Comparing methods with experiment: volume

LiMoP2O7 (P21): calculated: r2SCAN+U 12.61 Å³/atom | measured: 12.40 Å³/atom (diffraction)
C22H12S2 (P21): calculated: r2SCAN+D4 10.36 Å³/atom; r2SCAN+rVV10 10.17 Å³/atom; SevenNet-0+D3(BJ) (machine-learned potential) 9.943 Å³/atom | measured: 10.66 Å³/atom (293 K, diffraction)
usovite-type Ba2CaCuCr2F14: calculated: r2SCAN+U 13.52 Å³/atom | measured: 13.40 Å³/atom (diffraction)
Ca3Cr3(PO4)4 (P-1): calculated: r2SCAN+U 12.78 Å³/atom | measured: 12.71 Å³/atom (diffraction)
CsEuP4O12 (P21/c): calculated: r2SCAN meta-GGA 13.99 Å³/atom | measured: 13.85 Å³/atom (293 K, diffraction)
Zr3Ir (I-42m): calculated: r2SCAN meta-GGA 20.79 Å³/atom; DFT (PBEsol) 20.08 Å³/atom; DFT (PBE) 20.84 Å³/atom | measured: 20.59 Å³/atom (diffraction)
Li2(N2H4)(BH4)2 (P212121): calculated: r2SCAN+rVV10 7.89 Å³/atom | measured: 8.78 Å³/atom (298 K, diffraction)
ErPS4 (I41/acd): calculated: r2SCAN meta-GGA 22.48 Å³/atom | measured: 22.22 Å³/atom (diffraction)
Na3SmMn3O3(AsO4)3 (P63/m): calculated: r2SCAN+U 12.85 Å³/atom | measured: 12.80 Å³/atom (293 K, diffraction)
K(IF5)2(HF2) (I4/mcm): calculated: r2SCAN meta-GGA 15.92 Å³/atom | measured: 15.53 Å³/atom (113 K, diffraction)
K3NaFeCl6 (R-3c): calculated: r2SCAN+U+rVV10 25.36 Å³/atom | measured: 25.49 Å³/atom (10 K, diffraction); 26.28 Å³/atom (diffraction); 25.66 Å³/atom (84 K, diffraction)
BaEu2PtO5 (P-4b2): calculated: r2SCAN meta-GGA 14.72 Å³/atom | measured: 14.51 Å³/atom (diffraction)
Ag3(NO3)2(SCN) (P-1): calculated: r2SCAN meta-GGA 13.84 Å³/atom | measured: 14.09 Å³/atom (293 K, diffraction)
melilite-type Y2Be2SiO7: calculated: r2SCAN meta-GGA 10.51 Å³/atom; HSE06 hybrid DFT 10.47 Å³/atom; DFT-LDA 10.12 Å³/atom | measured: 10.50 Å³/atom (diffraction)
RbLuO2 (R-3m): calculated: HSE06 hybrid DFT 16.38 Å³/atom; DFT (PBEsol) 18.32 Å³/atom; DFT (PBE) 16.72 Å³/atom | measured: 15.98 Å³/atom (diffraction)
Y3Ni4B4C3 (I4/mmm): calculated: r2SCAN meta-GGA 11.46 Å³/atom; DFT (PBE) 11.6 Å³/atom; r2SCAN+rVV10 11.39 Å³/atom | measured: 11.59 Å³/atom (diffraction)